| Compound | Symmetry | Case | Functional | Remark | Result | measured |
|---|---|---|---|---|---|---|
| chalcopyrite CdSiAs2 | I-42d | +1% biaxial strain in the (100) plane | DFT (r2SCAN) | - | volume 24.2 A^3/atom | - |
| In₄S₃SeTe₂ | R3m | - | rVV10 | - | volume 26.6 A^3/atom | - |
| MgCN2 | I-42d | - | PET-OMat-S (machine-learned potential) | - | volume 14.3 A^3/atom | - |
| LiRhNiIn | F4̄3m | - | hybrid DFT (HSE06) | - | E_f -0.35 eV atom⁻¹ | - |
| TaHfMo4 | P-3m1 | - | rSCAN | - | density of states within about 0.2 eV of the Fermi energy 0.706 states/eV per atom | - |
| W₂MoSi | Ama2 | - | SG4 | - | volume 14.6 A^3/atom | - |
| Mo₂Mn₃Si | R3̄m | - | SevenNet-l3i5 (machine-learned potential) | - | E_f -0.23 eV atom⁻¹ | - |
| SnBiO₂Br | I4mm | - | DFT (LDA) | - | E_f -1.53 eV atom⁻¹ | - |
| roquesite (CuInS₂) | - | -3% biaxial strain in the (001) plane | DFT (r2SCAN) | - | lattice parameter a 5.356 Å; lattice constant c 11.57 Å; mass density 4.854 g/cc; mean nearest-neighbour distance 2.341 Å; shortest In nearest-neighbour distance 2.477 Å; longest In bond length in the first coordination shell 2.477 Å | unstrained CuInS2 (roquesite, I-42d): density 4.8 g/cm³ (given as specific gravity); unstrained CuInS2 (I-42d): a = 5.517, c = 11.06 Å (diffraction) |
| CdHgZn2Te4 | P3m1 | - | PET-OMat-S (machine-learned potential) | - | volume 33.0 A^3/atom | - |
| FePt₂Ni | P4/mmm | - | SevenNet-l3i5 (machine-learned potential) | without LO-TO splitting | top zone-centre optical mode 207 cm⁻¹ | - |
| RbICl₂ | P6₃/mmc | - | DFT (PBEsol) | - | computed direct band gap 2.212 eV | - |
| BeCuP | F4̄3m | - | hybrid DFT (HSE06) | - | computed band gap 1.41 eV | - |
| MnCoRuSn | Pmmm | - | DFT (r2SCAN) | - | volume 14.4 A^3/atom | - |
| HfVCN | P6̄m2 | - | DFT (PBEsol) | - | min. optical phonon freq. at Γ (imag. as negative) 99.20 cm⁻¹ | - |
| Ga₄Se₅S | Cm | - | PET-MAD-S 1.6 (machine-learned potential) | - | volume 27.2 A^3/atom | - |
| Li3AgBr3I | Cm | - | DFT (PBEsol) | - | elastic Debye temperature θD 134.5 K | - |
| wurtsalt ZnZrN₂ | - | +1.5% biaxial strain in the (0001) plane | SCAN | - | strain energy 7.514 meV per atom; mean in-plane stress σ∥ (positive = tensile) 6.515 GPa | - |
| Zr₈FeNi₃ | P422 | - | AM05 | doubtful: it includes the strain energy of another functional's geometry | energy relative to the composition-weighted average of Zr₂Ni and Zr₂Fe in their I4/mcm forms 5.549 meV per atom | - |
| LaAlF6 | Fm-3m | - | DFT (r2SCAN) | without LO-TO splitting | top zone-centre optical mode 634 cm⁻¹ | - |
| ZnSnSSe | Cm | - | DFT (PBEsol) | without LO-TO splitting | top zone-centre optical mode 338 cm⁻¹ | - |
| MgCd3S4 | P3m1 | +3% uniaxial strain along [0001] | DFT (PBEsol) | - | min. optical phonon freq. at Γ (imag. as negative) 35.39 cm⁻¹; one-third of the trace of the high-frequency dielectric tensor 5.641; orientationally averaged refractive index in the long-wavelength limit 2.375 | - |
| BaCaSn₂Te₄ | P2/m | - | mBEEF | - | volume 35.8 A^3/atom | - |
| Rb₂Ca₂SbBi | P4mm | -1.5% uniaxial strain along [100] | DFT (r2SCAN) | - | strain energy 0.986 meV per atom; σ (uniaxial, tension positive) -0.500 GPa | - |